Computed values

SevenNet-0 (machine-learned potential) run on Tl2Cu2SnSe4 in C2/m, monoclinic finished: mean atomic volume = 24.8 Å³ per atom
PET-OMAD-S (machine-learned potential) run on Ni4AgSe8 in F-43m, cubic finished: mean atomic volume = 19.6 Å³ per atom
r²SCAN+D3(BJ) run on HfSnS4 in C2/m finished: mean atomic volume = 22.8 Å³ per atom
MS0 run on PbSi5CGe5 in P3m1, trigonal finished: mean atomic volume = 20.6 Å³ per atom
r²SCAN run on PtNiSi2 in Pm, monoclinic, (001) plane strained biaxially by +0.8% finished: mean atomic volume = 13.6 Å³ per atom
BEEF-vdW run on Ba2AlO4 in I4/mmm finished: mean atomic volume = 15.2 Å³ per atom
r²SCAN run on orthorhombic LaTiO3 in Pnma, +1.6% uniaxial strain along [001] finished: mean atomic volume = 12.4 Å³ per atom; vs measured: unstrained LaTiO3 (Pnma): volume = 12.52 Å³/atom (diffraction)
revTPSS run on cubic Ba2BiTaO6 in Fm-3m, cubic, under an applied pressure of 5 GPa finished: mean atomic volume = 15.5 Å³ per atom
PET-OMAD-S+D3(BJ) (machine-learned potential) run on Xe in Fm-3m, cubic finished: mean atomic volume = 55.1 Å³ per atom
GGA-PBEsol run on WNi3 in P6_3/mmc, hexagonal, (11-20) plane strained biaxially by +1.2% finished: mean atomic volume = 11.7 Å³ per atom
GGA-PBEsol run on Ta4NiCu3Al4 in Amm2, orthorhombic, under an applied pressure of 10 GPa finished: mean atomic volume = 13.5 Å³ per atom
GGA-PBEsol run on Pt5PdZn4 in P4/mmm, tetragonal finished: mean atomic volume = 14.2 Å³ per atom
BEEF-vdW run on RaMnTeO6 in P312, at 6 GPa finished: mean atomic volume = 14.8 Å³ per atom
GGA-PBEsol run on Hf2VW3 in P4/mmm, tetragonal finished: mean atomic volume = 16.7 Å³ per atom
HSE run on BaNa2GeSSe3 in P1, triclinic finished: mean atomic volume = 27.5 Å³ per atom
MS0 run on MgCdGe in F-43m, +2.25% uniaxial strain along [111] finished: mean atomic volume = 22.2 Å³ per atom